Calculated properties

rocksalt potassium bromide (space group Fm-3m); PBE+D3; longitudinal speed of sound: 3.12 km/s; transverse speed of sound: 1.73 km/s; Debye temperature: 166 K [measured: longitudinal speed of sound 3.032 km/s (NaCl structure, polycrystal, derived from elastic constants and density, VRH average), transverse speed of sound 1.696 km/s (rock salt, single crystal, 300 K, Hill average of single-crystal constants, ultrasonic pulse), Debye temperature 172 K (from elastic constants)]
kagome Fe3Sn2 (space group R-3m); revPBE; longitudinal speed of sound: 4.59 km/s; transverse speed of sound: 2.61 km/s; Debye temperature: 338 K
Nb2CAs MAX phase (space group P63/mmc); BLYP; longitudinal speed of sound: 6.58 km/s; transverse speed of sound: 3.79 km/s; Debye temperature: 505 K [measured: Debye temperature 520 K (211 MAX phase, calorimetric)]
berthierite (FeSb2S4) (space group Pnma); optB86b-vdW; longitudinal speed of sound: 4.35 km/s; transverse speed of sound: 2.45 km/s; Debye temperature: 298 K [measured: Debye temperature 247 K (orthorhombic berthierite, ceramic, calorimetric, heat capacity below 6 K)]
rhombohedral dibismuth tritelluride; r2SCAN meta-GGA; longitudinal speed of sound: 2.14 km/s; transverse speed of sound: 1.26 km/s; Debye temperature: 115 K [measured: longitudinal speed of sound 2.8 km/s (polycrystal, 300 K, resonant ultrasound), transverse speed of sound 1.55 km/s (polycrystal, 300 K, resonant ultrasound), Debye temperature 155 K (calorimetric, low-temperature limit)]
half-Heusler MnNiSb; DFT-LDA; longitudinal speed of sound: 5.17 km/s; transverse speed of sound: 2.65 km/s; Debye temperature: 351 K [measured: Debye temperature 312 K (bulk value, inelastic neutron scattering)]
bcc elemental barium; rev-vdW-DF2; longitudinal speed of sound: 2.12 km/s; transverse speed of sound: 1.26 km/s; Debye temperature: 101 K [measured: longitudinal speed of sound 2080 m/s (295 K), transverse speed of sound 1160 m/s (W type (bcc)), Debye temperature 110 K (low temperature)]
Cu (space group Fm-3m); r2SCAN meta-GGA; longitudinal speed of sound: 5.11 km/s; Debye temperature: 365 K [measured: longitudinal speed of sound 4759 m/s (annealed), Debye temperature 310 K (fcc, X-ray diffraction)]
CeB6 (cerium hexaboride) (space group Pm-3m); vdW-DF3-opt2; longitudinal speed of sound: 8.33 km/s; transverse speed of sound: 5.02 km/s; Debye temperature: 745 K [measured: Debye temperature 390 K]
rocksalt rubidium chloride; r²SCAN+rVV10; longitudinal speed of sound: 3.25 km/s; transverse speed of sound: 1.74 km/s; Debye temperature: 165 K [measured: longitudinal speed of sound 3.09 km/s (B1, polycrystal), transverse speed of sound 1.65 km/s (298 K), Debye temperature 157 K (NaCl type, diffraction, from X-ray Debye-Waller factors)]
CrP4 (space group C2/c); vdW-DF3-opt2; longitudinal speed of sound: 8.26 km/s; transverse speed of sound: 5.13 km/s; Debye temperature: 676 K
KI (potassium iodide) (space group Fm-3m); r²SCAN+rVV10; longitudinal speed of sound: 2.71 km/s; transverse speed of sound: 1.49 km/s; Debye temperature: 133 K [measured: longitudinal speed of sound 2.62 km/s (at 298 K), transverse speed of sound 1.375 km/s (rock salt, single crystal, 300 K, Hill average of single-crystal constants, ultrasonic pulse), Debye temperature 131 K (calorimetric, limit T to 0 K)]